According to r2SCAN+D3(BJ), Ga3Al3Sb3BiAs2 (Cm) (remark: doubtful: it includes the strain energy of another functional's geometry) has an energy relative to the composition-weighted average of GaAlSbBi and GaAlSbAs in their R3m forms of -2.155 meV per atom.
At the PBE level, Zr2CAl MAX phase (P63/mmc) shows a calculated band gap of 0.00 eV.
According to PBEsol, Se substituting for Cl in CsHClF (Ima2) (1 in 8) (remark: doubtful) has a maximum spin magnetic moment on a single atom of 0.211 Bohr magnetons.
At the PBE level, CuLi2TeS3I (Cm) shows a lattice parameter a of 8.780 angstrom, a unit cell dimension b of 7.605 angstrom, a lattice parameter c of 5.829 angstrom, a density of 3.662 g/cm3, a mean nearest-neighbour distance of 2.420 angstrom and a conventional unit cell angle β of 93.97 deg.
At the r2SCAN level, a nanosheet of β-GaS (P63/mmc) (N = 4 layers) shows an electron affinity χ of 3.93 eV.
At the PBE level, the (110) surface of SiO2 (I-4) (12.5 Å film) shows a mean nearest-neighbour distance of 1.616 angstrom, a distance between the top and bottom atomic planes of the slab of 11.91 angstrom and a smallest interatomic separation of 1.533 angstrom.
According to PBEsol, GaScN2 (P3m1) has a volume of 12.8 Å³/atom.
According to WC, a (010) slab of BiZn (Pbca) (4.1 Å slab) has an ionization potential (IP) of 4.22 eV.
According to PET-OMat-S (machine-learned potential), AlGa3InPAs4 (Cm) has a longitudinal acoustic velocity (polycrystalline average) of 4.812 km/s, a speed of sound (shear waves, polycrystal) of 2.770 km/s and a Debye temperature from elastic wave velocities of 316.7 K.
According to PBE, wurtzite BP (P63mc) has a volume of 11.8 Å³/atom. Measurements on BP (F-43m) find a volume of 11.77 Å³/atom (diffraction).
At the r2SCAN level, a neutral N interstitial in Co3In2S2 (R-3m) (28-atom cell, from the pure elements) shows a defect formation enthalpy ΔH_f of 0.59 eV.
According to PBE, a nanosheet of SnGeSe2 (Pmc21) (N = 2 layers) has a calculated band gap of 0.83 eV.